According to r²SCAN's bands fitted to HSE06's (with spin-orbit coupling), CsIn$_{5}$Te$_{8}$ (P2) (temperature: 600, bands: hse06, carriers: holes, doping: 19) has a band gap of the bands used, in HSE06 with spin-orbit coupling of 1.20 eV. According to hybrid DFT (HSE06), MgO$_{2}$ (Pnnm) has a calculated least direct gap of 5.77 eV. In experiments on MgO2 (Pa-3), the optical gap is 4.41 eV (nanostructure, UV-Vis absorption). According to r²SCAN+rVV10, Cu$_{2}$WS$_{4}$ (P$\bar{4}$2c) has a magnetic moment of 0.0 μB per atom. According to r²SCAN+U, RaNiO$_{3}$ (P6$_{3}$/mmc) (temperature: 300) has a lattice thermal conductivity in its best direction at 300 K by the Boltzmann equation in r2SCAN+U of 55.28 W/(m K), a mean lattice thermal conductivity with one isotope of each element at 300 K by the Boltzmann equation in r2SCAN+U of 22.46 W/(m K), a share of the heat-carrying phonons' scattering that is by four-phonon collisions at 300 K by the Boltzmann equation in r2SCAN+U of 11.8 %, a free path beyond which half of the heat is carried at 300 K by the Boltzmann equation in r2SCAN+U of 38.3 nm, a lattice thermal conductivity along a at 300 K by the Boltzmann equation in r2SCAN+U of 3.29 W/(m K) and a lattice thermal conductivity along b at 300 K by the Boltzmann equation in r2SCAN+U of 3.29 W/(m K). According to r²SCAN+U, Cu2MgTiO4 (C2/m) has a bulk modulus of 141 GPa. According to DFT (r2SCAN), HoPdGa (Pnma) has a formation energy of -1.0 eV per atom. At the DFT (PBEsol) level, ThNiCuSi$_{2}$ (I$\bar{4}$m2) shows a density of 8.63 g/cm³ and a states at Fermi level of 0.36 per eV per atom. At the DFT (r2SCAN) level, NbCuSi (Pnma) shows a density of 7.33 g/cm³, an energy above competing phases of 23 meV/atom, a cohesive energy of 5.50 eV/atom and a states at Fermi level of 0.11 per eV per atom. According to DFT (r2SCAN), the (110) surface of Cs2NaP3O6S3 (P213) has an ionization energy of 5.8 eV. At the hybrid DFT (HSE06) level, Ba$_{2}$AgInP$_{2}$H$_{2}$ (Pmna) shows a frequency of the strongest infrared line in HSE06 of 833 cm⁻¹, a strength of the strongest infrared line in HSE06 of 5236 km/mol per formula unit, a strength per volume of all the infrared lines in HSE06 of 71.90 km/mol per Å³, a share of the strongest infrared line in the strength of all, in HSE06 of 41 % and a highest vibration at Γ, without the longitudinal shift, in HSE06 of 877 cm⁻¹. According to hybrid DFT (HSE06), TiTaIrPtGe2 (Pmc21) has a formation energy of -0.8 eV per atom. At the DFT (r2SCAN) level, ErGaO$_{3}$ (Pnma) shows a bulk modulus of 208 GPa. According to DFT (r2SCAN), Ba$_{2}$Hf$_{7}$O$_{16}$ (R$\bar{3}$) has a density of 9.14 g/cm³, an energy above competing phases of 46 meV/atom and a cohesive energy of 7.46 eV/atom. At the rev-vdW-DF2 level, HfMoS2 (R3m) shows a density of 7.34 g/cm³, an energy above competing phases of 465 meV/atom and a states at Fermi level of 0.24 per eV per atom. At the r²SCAN+rVV10 level, Ba$_{2}$ZnSe$_{3}$ (110) (Pnma) shows a surface energy of 0.6 J/m². At the r²SCAN+rVV10 level, Rb$_{6}$PdH$_{2}$ (I4/mmm) (remark: the magnetic order is undecided) shows a largest atomic moment of 0.01 μB, a magnetisation of 0.01 T and a size of the spin polarisation at Fermi level of 6 %.